Benchmark for YMgTl (P-62m)

Volume: calculated: MACE-MPA-0 (machine-learned potential) 25.81 Å³/atom; PBEsol 24.63 Å³/atom; PBE 25.72 Å³/atom; r²SCAN 25.27 Å³/atom; SevenNet-0 (machine-learned potential) 25.85 Å³/atom; r2SCAN+rVV10 25.02 Å³/atom | expt.: 24.92 Å³/atom (diffraction)
Lattice constant c: calculated: PBE 4.672 Å; r²SCAN 4.63 Å | expt.: 4.598 Å (diffraction)
Lattice constant a: calculated: r²SCAN 7.53 Å; PBE 7.564 Å | expt.: 7.505 Å (diffraction)